{"compound": "orthorhombic ZrMnP₂S", "space_group": "Pmmn", "method": "r2SCAN+rVV10", "largest atomic moment [μB]": 3.82, "magnetisation [T]": 0.00, "size of the spin polarisation at Fermi level [%]": 0.00, "lead of parallel spins over the best other order [meV per magnetic atom]": -163}
{"compound": "tetragonal SrMn₄Al₂Ge₄", "space_group": "I4/mmm", "method": "DFT-r2SCAN", "largest atomic moment [μB]": 3.50, "magnetisation [T]": 0.00, "size of the spin polarisation at Fermi level [%]": 0.00, "lead of parallel spins over the best other order [meV per magnetic atom]": -87}
{"compound": "tetragonal Mn₂CrO₆", "space_group": "P4₂/mnm", "method": "DFT-r2SCAN", "largest atomic moment [μB]": 2.42, "magnetisation [T]": 0.00, "lead of parallel spins over the best other order [meV per magnetic atom]": -39}
{"compound": "tetragonal TiTa₂Co₉", "space_group": "P4/mmm", "method": "DFT-r2SCAN", "largest atomic moment [μB]": 1.43, "magnetisation [T]": 0.53, "size of the spin polarisation at Fermi level [%]": 91}
{"compound": "tetragonal V₂OCl₄", "space_group": "P4₂/m", "method": "r2SCAN+U+rVV10", "largest atomic moment [μB]": 1.45, "magnetisation [T]": 0.33, "lead of parallel spins over the best other order [meV per magnetic atom]": 1}
{"compound": "monoclinic AlIrO₃", "space_group": "Pc", "method": "DFT-r2SCAN", "remark": "the magnetic order is undecided", "largest atomic moment [μB]": 0.17, "magnetisation [T]": 0.02, "size of the spin polarisation at Fermi level [%]": 0.00, "lead of parallel spins over the best other order [meV per magnetic atom]": 0.0}
{"compound": "monoclinic Cu₂O(SeO₄)", "space_group": "C2/m", "method": "r2SCAN+U", "largest atomic moment [μB]": 0.70, "magnetisation [T]": 0.00, "lead of parallel spins over the best other order [meV per magnetic atom]": -9.7}
{"compound": "thiospinel CuFeCr₄S₈", "method": "DFT-r2SCAN", "largest atomic moment [μB]": 3.47, "magnetisation [T]": 0.34, "lead of parallel spins over the best other order [meV per magnetic atom]": -122, "measured": "ordered moment 3.06 μB (powder, for Fe, neutron diffraction); Fe0.5Cu0.5Cr2S4 (alloy, F-43m): saturation moment per atom 0.4571 μB (4 K, SQUID magnetometry)"}
{"compound": "orthorhombic VMoF₈", "space_group": "Amm2", "method": "r2SCAN+U+rVV10", "largest atomic moment [μB]": 1.00, "magnetisation [T]": 0.00, "lead of parallel spins over the best other order [meV per magnetic atom]": -27}
{"compound": "orthorhombic Fe₃NS₂", "space_group": "Cmc2₁", "method": "DFT-r2SCAN", "largest atomic moment [μB]": 3.11, "magnetisation [T]": 0.00, "lead of parallel spins over the best other order [meV per magnetic atom]": -392}
{"compound": "trigonal MnWO₄(SeO₃)", "space_group": "P-3", "method": "r2SCAN+U+rVV10", "largest atomic moment [μB]": 2.64, "magnetisation [T]": 0.00, "lead of parallel spins over the best other order [meV per magnetic atom]": -6}
{"compound": "triclinic Sr₃YFeN₄", "space_group": "P-1", "method": "DFT-r2SCAN", "largest atomic moment [μB]": 3.33, "magnetisation [T]": 0.00, "lead of parallel spins over the best other order [meV per magnetic atom]": -46}